Simulation summary

When delafossite silver indium oxide (R-3m, #166) is calculated with PET-MAD-S 1.6 (machine-learned potential), the cell volume per atom is 15 Å^3/atom. When it is measured, the volume is 14.63 Å³/atom (diffraction). We ran SevenNet-l3i5 (machine-learned potential) on epsilon-tantalum nitride (P-62m, #189) (under 6 GPa) and found that its cell volume per atom is 11 Å^3/atom. Experiment gives TaN (P-62m) at ambient pressure a volume of 11.34 Å³/atom (diffraction). We ran LDA on NiSi3P4 (I-42m) (-3% biaxial strain in the (001) plane) and found that its cell volume per atom is 16 Å^3/atom. Experiment gives unstrained NiSi3P4 (I-42m) a volume of 17.22 Å³/atom (diffraction). When B2 rubidium bromide is calculated with LAK, the cell volume per atom is 35 Å^3/atom. Measurements on RbBr (Fm-3m) find a volume of 40.65 Å³/atom (diffraction). We ran PET-OMAD-S (machine-learned potential) on marcasite-type ruthenium diphosphide and found that its cell volume per atom is 14 Å^3/atom. When it is measured, the volume is 14.42 Å³/atom (diffraction). We ran r2SCAN on gallium arsenide (GaAs) ((001) plane strained biaxially by -1.2%) and found that its cell volume per atom is 23 Å^3/atom. Experiment gives unstrained GaAs (F-43m) a volume of 22.59 Å³/atom (diffraction). When beryllium telluride (BeTe) (F-43m, #216) is calculated with PBEsol+D3, the cell volume per atom is 22 Å^3/atom. When beta-Sn (I41/amd) (at 4 GPa) is calculated with PET-MAD-S 1.6 (machine-learned potential), the cell volume per atom is 26 Å^3/atom. Measurements on Sn (I41/amd) at ambient pressure find a volume of 27.05 Å³/atom (diffraction). When PtNiAl3 (P3m1, #156) is calculated with PBEsol, the cell volume per atom is 15 Å^3/atom. We ran AM05 on RuIrSi2 (P4/mmm, #123) and found that its cell volume per atom is 13 Å^3/atom. We ran GFN1-xTB (tight binding) on zincblende gallium nitride and found that its cell volume per atom is 13 Å^3/atom. When GaN (P63mc) is measured, the volume is 11.52 Å³/atom (diffraction). We ran vdW-DF2 on Pt7Cu (Fm-3m, #225) and found that its cell volume per atom is 17 Å^3/atom. Experimentally, it has a volume of 14.77 Å³/atom (diffraction). We ran PBEsol on zinc oxide (ZnO) ((0001) plane strained biaxially by -0.75%) and found that its cell volume per atom is 12 Å^3/atom. In the lab, unstrained ZnO (P63mc) shows a volume of 11.90 Å³/atom (293 K, diffraction). When NaCl-type potassium bromide (under 6 GPa) is calculated with PET-OMAD-S (machine-learned potential), the cell volume per atom is 28 Å^3/atom. Experiment gives KBr (Fm-3m) at ambient pressure a volume of 35.69 Å³/atom (diffraction). We ran WC on aluminum antimonide (AlSb) (under 1 GPa) and found that its cell volume per atom is 29 Å^3/atom. As measured, AlSb (F-43m) at ambient pressure has a volume of 28.86 Å³/atom (diffraction). We ran PBEsol on AuPd2InSn2 (P-3m1, #164) and found that its cell volume per atom is 19 Å^3/atom. When cobalt(II) telluride (CoTe) (P63/mmc, #194) is calculated with r2SCAN, the cell volume per atom is 17 Å^3/atom. We ran PET-OMAD-S (machine-learned potential) on Al3PN2 (P3m1, #156) and found that its cell volume per atom is 13 Å^3/atom. When SrMg2Sb2 (P-3m1, #164) ((0001) plane strained biaxially by +1%) is calculated with PBEsol, the cell volume per atom is 30 Å^3/atom. When unstrained SrMg2Sb2 (P-3m1) is measured, the volume is 29.96 Å³/atom (diffraction). When layered LiRhO2 (R-3m) is calculated with PET-MAD-S 1.6 (machine-learned potential), the cell volume per atom is 9 Å^3/atom. When B2PSb (R3m, #160) ((0001) plane strained biaxially by +1%) is calculated with revPBE+D3(BJ)+SOC, the cell volume per atom is 15 Å^3/atom. When aluminum (Al) (I4/mmm, #139) is calculated with PET-MAD-S 1.6 (machine-learned potential), the cell volume per atom is 16 Å^3/atom. When Al (Fm-3m) is measured, the volume is 16.60 Å³/atom (diffraction). When NiAl5 (P4/mmm, #123) is calculated with PBEsol, the cell volume per atom is 15 Å^3/atom. We ran r2SCAN on vacancy-ordered double perovskite rubidium hexabromostannate (Fm-3m, #225) and found that its cell volume per atom is 35 Å^3/atom.